Calculated properties

Within r2SCANh, AgCuGeSe4Zn [I-4] is found to have a calculated band gap of 0.93 eV. TiCu2 [P6/mmm] was studied in SevenNet-l3i5 (machine-learned potential), where its elastic constant C44 equals 24.53 GPa, its polycrystalline Poisson's ratio ν (Hill average) equals 0.382, its aggregate compressional wave velocity VP equals 5.029 km/s, its S-wave velocity of the polycrystalline material equals 2.201 km/s and its Debye temperature (elastic) equals 311.4 K. Within SevenNet-l3i5 (machine-learned potential), CdAl4As4S [R3m] (-1% biaxial strain in the (10-10) plane) is found to have an E_strained − E_unstrained of 1.651 meV/atom and a mean in-plane stress (negative in compression) of -1.108 GPa. CdTe3Zn2 [Cc] (+0.75% equibiaxial strain in (001)) was studied in PBEsol (remark: without LO-TO splitting), where its highest optical phonon frequency at Γ equals 179 cm⁻¹. Within PET-OMat-S (machine-learned potential), GdZn2Al2 [I4/mmm] is found to have a lowest Γ-point phonon frequency excluding acoustic modes (imaginary reported as negative) of 96.25 cm⁻¹. Within PBEsol, FeMg3Sc2 [P4/mmm] is found to have a lowest Γ-point phonon frequency excluding acoustic modes (imaginary reported as negative) of 98.60 cm⁻¹. Within r2SCAN+SOC, InAu2Sb [R-3m] (+1.6% uniaxial strain along [1-100]) is found to have a DOS within ~0.2 eV of EF of 0.433 states/eV per atom, a mean Fermi velocity ⟨vF⟩ of 10.76 10⁵ m/s, an E_strained − E_unstrained of 0.401 meV/atom and a uniaxial tensile stress (negative in compression) of 0.385 GPa. In experiments on unstrained CoPt3 (Pm-3m), the volume is 14.06 Å³/atom (diffraction). L12 CoPt3 (-1.5% equibiaxial strain in (001)) was studied in MEAM (force field), where its average volume per atom equals 14.2 Å³/atom. CuGe2SiSr [I4mm] was studied in HSE06, where its calculated band gap equals 0.00 eV. zinc blende BP (-1% uniaxial deformation along [110]) was studied in BLYP, where its E_strained − E_unstrained equals 1.402 meV/atom and its uniaxial tensile stress (negative in compression) equals -3.723 GPa. HfPbSe3Te [P3m1] (+2.4% biaxial strain in the (0001) plane) was studied in LDA, where its DOS within ~0.2 eV of EF equals 0.249 states/eV per atom. Au2GaSnSr [I-4m2] was studied in PET-MAD-S 1.6 (machine-learned potential), where its heat of formation equals -0.57 eV per atom. Within PBEsol, LaLu3O6 [R3] (constrained to the LaY3O6 lattice) is found to have a calculated lowest direct bandgap of 3.845 eV. Nb2AlSb3 [P-4m2] was studied in PBEsol, where its lowest Γ-point phonon frequency excluding acoustic modes (imaginary reported as negative) equals 95.73 cm⁻¹. Sc4RuIr3 [Im-3m] was studied in revTPSS (remark: doubtful: it includes the strain energy of another functional's geometry), where its heat of formation equals -0.89 eV per atom. Within LDA, AlCuMoNi [F-43m] is found to have a magnetization M of 0.00 μB per atom. Within PET-OMat-S (machine-learned potential), AuBaGa2Zn [Imm2] (remark: without LO-TO splitting) is found to have a highest optical phonon frequency at Γ of 163 cm⁻¹. CdKLiTe2 [I-4m2] (constrained to the KLiMgTe2 lattice) was studied in r²SCAN, where its calculated band gap equals 1.89 eV. double perovskite Sr2AlTaO6 [Fm-3m] (at 10 GPa) was studied in AM05, where its average volume per atom equals 11.2 Å³/atom. B2 AlRu [Pm-3m] (sheared by +4.5% between the [001] and [110] axes) was studied in HSEsol, where its DOS within ~0.2 eV of EF equals 0.609 states/eV per atom, its mean Fermi velocity ⟨vF⟩ equals 6.832 10⁵ m/s, its E_strained − E_unstrained equals 11.50 meV/atom and its tangential stress equals 6.330 GPa. AgAl2AuTi2 [P-6m2] was studied in PBEsol, where its lowest Γ-point phonon frequency excluding acoustic modes (imaginary reported as negative) equals 79.89 cm⁻¹, its e-ph resistivity at room temperature (I ∥ ab) equals 114.5 μΩ-cm, its ρph(300 K) along c equals 19.78 μΩ-cm, its electron-phonon coupling constant λ equals 0.525 and its electronic MFP λe (T = 300 K) equals 2.598 nm. Within r²SCAN, AuCuLu10 [I4/mmm] is found to have a DOS within ~0.4 eV of EF of 1.203 states/eV per atom. NbTaSi2C4 [P3m1] (-1.6% uniaxial strain along [11-20]) was studied in r²SCAN, where its calculated band gap equals 0.00 eV. Within WC, L12 Ni3Pd [Pm-3m] is found to have an average volume per atom of 11.6 Å³/atom.